Simulation summary

Compound	Symmetry	System	Method	Remark	Result	measured
InSb3Se4S2	-	atomically thin sheet	DFT-PBEsol	-	calculated band gap 0.58 eV	-
3R-MoTe2	R3m	-	HSE06@PBE	-	calculated band gap 1.18 eV	MoTe2 (2H): band gap 1.0 eV (bulk, approximate value)
orthorhombic ZnSb	Pbca	(001) surface, 12.1 Å film	r²SCAN+SOC	doubtful: it includes the strain energy of another functional's geometry	surface energy 0.36 J/m2	-
silicon carbide (11-20)	P-6m2, No. 187	t_film = 6.2 Å	DFT-PBE	-	surface energy 1.75 J/m2	SiC (phase not stated): mean surface energy 2.8 J/m² (ceramic)
Y2Ca2CAs2 (11-20)	P-6m2, No. 187	t_film = 8.3 Å	DFT (LDA)	-	work function 3.32 eV	-
ordered Ta0.5Nb0.5	-	(100) thin film, ~10 Å slab cut parallel to the {100} planes of the cubic parent structure	PBE+rVV10L	-	density of states within about 0.2 eV of the Fermi level 0.892 states/eV per atom	-
2H-tin(IV) sulfide	P-3m1, No. 164	atomically thin sheet, 2-layer-thick film	PBE+D3	-	electron affinity 5.22 eV	SnS2 (P-3m1): electron affinity 4.2 eV
CsCl-type CuY	-	-	DFT (r2SCAN)	-	density of states within about 0.4 eV of the Fermi level 0.621 states/eV per atom; shear modulus (Hill average) 35.51 GPa; Young's modulus (Hill average) 91.93 GPa; elastic constant C11 119.0 GPa; elastic constant C12 52.31 GPa; elastic constant C44 37.05 GPa	C11 113.4 GPa (300 K, experiment quoted from Morris et al. 2004), C12 47.7 GPa, C44 32.3 GPa (300 K, experiment quoted from Morris et al. 2004)
ordered Mg0.625Zn0.375O	I4/mmm, No. 139	-	HSE06@PBE	-	calculated band gap 3.94 eV	-
RuNa2O3	C2/m, No. 12	-	DFT-PBE	-	density of states within about 0.4 eV of the Fermi level 0.411 states/eV per atom; spin polarisation near the Fermi level -59.19 %; largest spin moment on one atom 1.421 μB	-
PdNa2C2	P-3m1, No. 164	B-on-C substitution (B_{C}), site fraction 1/12	DFT-PBEsol	doubtful	calculated widest gap near the Fermi level 0.424 eV	undoped PdNa2C2 (P-3m1): smallest direct gap 2.09 eV (powder, diffuse reflectance)
VGaC2	R3m, No. 160	W-on-vanadium substitution (W_{V}), site fraction 1/7	DFT-PBE	-	lattice constant a 3.322 Å; lattice constant c 15.77 Å; mean distance from the doped site to its 4 nearest neighbours 1.983 Å; change in volume per atom 0.989 %	-